- AgMg2GaSe4 (space group Pmn21): r²SCAN+rVV10 calculated Eg 2.1 eV
- Ca5La6PdGa18O6S36 (space group No. 1): HSE06 calculated Eg 2.3 eV
- Ag2SeS (space group No. 122): r2SCAN calculated Eg 0.0 eV
- Fe2GaB2 (space group No. 59): r2SCAN calculated Eg 0.0 eV
- Ca4EuO(BO3)3 (space group No. 8): HSE06 calculated Eg 3.5 eV
- ScPd5Si (space group P4/mmm): r2SCAN calculated Eg 0.0 eV
- Cu6SeS2 (space group No. 92): HSE06 calculated Eg 1.6 eV
- Ti3Sn8GeO16 (space group No. 21): HSE06 calculated Eg 1.9 eV
- Ag2In2SF6 (space group No. 227): DD-r²SCANH with spin-orbit coupling calculated Eg 1.9 eV
- ZnCoP2S6 (space group No. 4): HSE06 calculated Eg 2.6 eV
- CdPtO2(OH)2 (space group No. 14): HSE06 calculated Eg 2.7 eV
- ScIrTe (space group No. 216): HSE06 calculated Eg 0.1 eV
- K3LaF6 (space group No. 206): HSE06 calculated Eg 8.1 eV
- ScAlWO6 (space group No. 163): r2SCAN calculated Eg 3.3 eV
- CdS2 (space group Pnnm), start: r²SCAN: GW (G0W0@r²SCAN) calculated Eg 1.9 eV
- Cu4CdZnGe2O8 (space group No. 3): HSE06 calculated Eg 1.9 eV
- NaBeN (space group Cmce): QSGW calculated Eg 4.2 eV
- LiTl2ZnAlS4 (space group C222): HSE06 calculated Eg 2.5 eV
- TlInP2 (space group No. 115): r²SCAN+rVV10 calculated Eg 0.1 eV
- MgPt3 (space group No. 139): r²SCAN+rVV10 calculated Eg 0.0 eV
- CdSbP (space group No. 5): r²SCAN+rVV10 calculated Eg 0.5 eV
- Ba3SiTe5 (space group No. 140): HSE06 calculated Eg 1.0 eV
- Tl2GeO3 (space group Cmc21): r2SCAN calculated Eg 2.8 eV
- Ca2ZnSb2 (space group I-42d): HSE06 calculated Eg 0.6 eV
- Cd7InP16 (space group No. 1): r²SCANh calculated Eg 0.8 eV
- Rb3Zr2I7 (space group No. 15): HSE06 calculated Eg 1.0 eV
- Hg3SeS2 (space group No. 9), start: HSE06: GW (G0W0@HSE06) calculated Eg 0.2 eV
- chalcopyrite AgAlS2: r2SCAN calculated Eg 2.5 eV [measured: band gap 3.19 eV (the energy of the direct band-edge exciton, at 300 K, by thermoreflectance spectroscopy, on a single crystal)]
- CuVS3 (space group No. 20): HSE06 with spin-orbit coupling calculated Eg 1.2 eV
- CsAg2CdAlS4 (space group No. 13): HSE06 calculated Eg 3.3 eV
- β-CrPO4: HSE06 calculated Eg 4.3 eV
- Fe2VAl (space group No. 164): r2SCAN calculated Eg 0.1 eV